Within r2SCAN, orthorhombic Ba2 Ge3 Pt1 [Fmmm, #69] is found to have a reflectance at 450 nm of 40 %, a reflectance at 550 nm of 36 %, a reflectance at 633 nm of 40 % and a reflectance at 650 nm of 40 %. Within r2SCAN, Ba6Mg5Ag [Cmmm] is found to have a bulk modulus B of 18 GPa. tetragonal Co2 Nb1 Rh1 [P4/mmm, #123] was studied in r2SCAN, where its Fermi-level density of states equals 0.65 per eV per atom. monoclinic Al2 Au8 In1 [C2/m, #12] was studied in r2SCAN, where its average imaginary part of the interband relative permittivity (800–2500 nm) equals 50. Ba2CuGe3 [Fmmm] was studied in r2SCAN, where its interband contribution to ε_2 at 3 eV equals 12 and its interband contribution to ε_2 at 5 eV equals 7.1. Within r2SCAN, tetragonal Ga2 Ti1 Zr1 [P4/mmm, #123] is found to have a V/N of 17 Å3/atom. Within r2SCAN+rVV10, orthorhombic Ba3 Pb1 Te4 [Pmmm, #47] is found to have a V/N of 41 Å3/atom. tetragonal Ag4 Y5 Zn1 [P4/mmm, #123] was studied in r2SCAN, where its interband contribution to ε_2 at 0.5 eV equals 66, its interband contribution to ε_2 at 0.75 eV equals 56, its interband contribution to ε_2 at 1 eV equals 25, its interband contribution to ε_2 at 1.25 eV equals 14, its interband contribution to ε_2 at 1.5 eV equals 9.0 and its interband contribution to ε_2 at 2 eV equals 8.4. monoclinic Ca1 Ge2 Rh1 Y1 [C2/m, #12] was studied in r2SCAN, where its interband contribution to ε_2 at 3 eV equals 11 and its interband contribution to ε_2 at 5 eV equals 8.2. Within r2SCAN, orthorhombic O5 Sc2 Ti1 [Cmc21, #36] is found to have an elastic stiffness constant C44 of 87.7 GPa, an elastic stiffness constant C55 of 85.7 GPa and an elastic stiffness constant C66 of 35.8 GPa. tetragonal Al3 Sc2 Y1 [P4/mmm, #123] was studied in r2SCAN, where its 400–700 nm absorption cross section per volume of a sphere in water in the small-particle limit equals 13 μm²/μm³ and its 700–1350 nm absorption cross section per volume of a sphere in water in the small-particle limit equals 3.3 μm²/μm³. Within r2SCAN+rVV10, rhombohedral Br3 Pt1 [R-3, #148] is found to have an average net Bader charge per Pt atom of 0.51 e and an average net Bader charge per Br atom of -0.17 e. Within r2SCAN+U, triclinic Li4 Ni1 O7 Si2 [P1, #1] is found to have an electron effective mass m* of 39.00 m0. Within r2SCAN, Co2Te5 [C2/c] is found to have a μ_0M_s of 0.069 T and a spin polarization at E_F of 76 %. monoclinic O6 Sb1 Y1 Yb2 [P21/c, #14] was studied in r2SCAN, where its number of 5d electrons per ytterbium atom in filled states equals 0.9, its occupied Yb 5d band centre relative to E_F equals -6.44 eV, its number of 4f electrons per ytterbium atom in filled states equals 13.8, its occupied Yb 4f band centre relative to E_F equals -0.19 eV, its number of 4d electrons per yttrium atom in filled states equals 1.3 and its occupied Y 4d band centre relative to E_F equals -6.57 eV. In the lab, HoAg2In (Fm-3m) shows a volume of 20.47 Å³/atom (diffraction). Within r2SCAN, L21 HoAg2In is found to have a V/N of 21 Å3/atom.